First-principles data

compound; symmetry; case; functional; remark; result; expt.
InScAl₂N₄; I-4m2, tetragonal; -; r²SCAN; doubtful; hole conductivity effective mass (directional harmonic mean) 0.596 mₑ; -
C12H14N4O6Zn; P-1; at 2 GPa; HSE06+D3(BJ); -; electron effective mass m* 1.52 mₑ; -
BaBiSe₂F; P4/nmm, tetragonal; under uniaxial strain of +0.5% in the [110] direction; PBEsol; -; atomic volume 26.6 Å3/atom; -
Sc₂S; P6₃mc, hexagonal; at a pressure of 2 GPa; PBEsol; -; average DOS within approximately ±0.2 eV of the Fermi level 0.842 states/eV per atom; -
ZnSe; Fm-3m; at 8 GPa; AM05; -; "average DOS within approximately ±0.2 eV of the Fermi level 0.328 states/eV per atom; average band velocity magnitude at E_F 5.162 10⁵ m/s"; -
Sr₄MgO₅; I4/mmm, tetragonal; -; r²SCAN; -; atomic volume 16.0 Å3/atom; -
HfPo; P6₃/mmc, hexagonal; -; WC; without LO-TO splitting; highest optical phonon frequency at Γ 133 cm^-1; -
C₁₂H₂₄N₂S₂; P-1, triclinic; at a pressure of 4.5 GPa; MS-B86bl; -; calculated bandgap 2.01 eV; -
cadmium aluminum oxide; R3m, rhombohedral; -; SevenNet-0 (machine-learned potential); without LO-TO splitting; highest optical phonon frequency at Γ 785 cm^-1; -
CaPb2O5; P-1; -; SevenNet-0 (machine-learned potential); -; bulk modulus B_0 93 GPa; -
Ca2LaInSi; I4mm; -; PET-MAD-S 1.6 (machine-learned potential); without LO-TO splitting; highest optical phonon frequency at Γ 315 cm^-1; -
Ti₃MoSi₄; Pm, monoclinic; (001) in-plane biaxial strain of -3%; PBEsol; -; "average DOS within approximately ±0.2 eV of the Fermi level 0.563 states/eV per atom; strain energy E_s 25.80 meV per atom; mean in-plane stress (negative in compression) -9.428 GPa"; -
Ba₂Y₂Sn₂O; I4/mmm, tetragonal; -; PBEsol; -; atomic volume 29.3 Å3/atom; -
Sr2Al2O5; P4/mmm; -; CHGNet 0.3.0 (machine-learned potential); -; atomic volume 12.3 Å3/atom; -
Mg₂PbHg₂Te₅; R3m, rhombohedral; -; vdW-DF-C09; -; hole conductivity effective mass (directional harmonic mean) 0.144 mₑ; -
ScIrPdB₂; I-4m2, tetragonal; with the lattice vectors of ScIrCoB₂; r²SCAN+SOC; -; average DOS within approximately ±0.2 eV of the Fermi level 0.289 states/eV per atom; -
CoTi₃Cu₄; P4mm, tetragonal; +5.4% [110]/[001] shear strain; rSCAN; -; average DOS within approximately ±0.2 eV of the Fermi level 0.965 states/eV per atom; -
orthorhombic inverse perovskite Sr₃SiO; -; -; r²SCAN; -; hole conductivity effective mass (directional harmonic mean) 0.208 mₑ; -
ordered Cd₀.₆Zn₀.₄Te; Cm, monoclinic; (100) in-plane biaxial strain of +1.6%; HSE06; doubtful: the k-mesh, or the interpolation on it, may be too coarse; calculated lowest direct band-gap energy E_dir 1.578 eV; Cd0.6Zn0.4Te (alloy, F-43m): band gap 1.84 eV (film, 4.5 K, exciton photoluminescence plus binding energy)
Mo₂Ta₂S₅Se₃; P3m1, trigonal; at a pressure of 3 GPa; HSE06+D3(BJ); -; average DOS within approximately ±0.4 eV of the Fermi level 0.327 states/eV per atom; -
Ti₂W₅; C2/m, monoclinic; under uniaxial strain of +1.6% in the [010] direction; PBEsol; -; "average DOS within approximately ±0.2 eV of the Fermi level 0.789 states/eV per atom; strain energy E_s 3.611 meV per atom; stress along the uniaxial loading direction (positive for tension) 4.781 GPa"; -
MgZn5S6; P3m1; -; PBEsol; -; formation energy from the elements -0.91 eV per atom; -
ytterbium dichloride; P-3m1, trigonal; -; r²SCAN+D3(BJ); doubtful: two programs disagree under rVV10; hole conductivity effective mass (directional harmonic mean) 9.304 mₑ; -
cubic monocalcium silicate perovskite; -; -; AM05; -; hole conductivity effective mass (directional harmonic mean) 0.858 mₑ; -
Fe6PtNi; Fm-3m; +2.25% biaxial strain in the (110) plane; BEEF-vdW; -; "average DOS within approximately ±0.2 eV of the Fermi level 1.044 states/eV per atom; spin polarisation near the Fermi level -64.96 %; largest local magnetic moment (spin contribution) 2.634 μ_B"; -
tungstia; Pm-3m, cubic; -; r²SCAN; -; atomic volume 13.8 Å3/atom; WO3 (P21/c): volume 13.24 Å³/atom (diffraction)
Ti₂TaVN₂; P4mm, tetragonal; -; PET-OMat-S (machine-learned potential); -; "modulus of rigidity (Hill average) 90.77 GPa; Young's modulus (Voigt–Reuss–Hill average) 237.6 GPa; stiffness matrix element C11 309.6 GPa; stiffness matrix element C12 160.3 GPa; stiffness matrix element C13 142.1 GPa; stiffness matrix element C33 353.8 GPa"; -
Fe₆InSb; P4/mmm, tetragonal; (001) in-plane biaxial strain of +3.6%; PBEsol; -; atomic volume 13.3 Å3/atom; -
La₂ScGaO₆; C2/m, monoclinic; -; SevenNet-l3i5 (machine-learned potential); without LO-TO splitting; highest optical phonon frequency at Γ 678 cm^-1; -
In2GaAlN4; Amm2; +0.5% uniaxial strain along [100]; PET-OMat-S+D3(BJ) (machine-learned potential); -; "strain energy E_s 0.215 meV per atom; stress along the uniaxial loading direction (positive for tension) 1.036 GPa"; -
Nb₅V₂; I4/mmm, tetragonal; (001) in-plane biaxial strain of -3.6%; r²SCAN; -; out-of-plane strain normal to (001) 4.105 %; -
HfNbF6; P4/mmm; P4/mmm order with 67% unlike pairs; LDA; -; average DOS within approximately ±0.4 eV of the Fermi level 0.685 states/eV per atom; -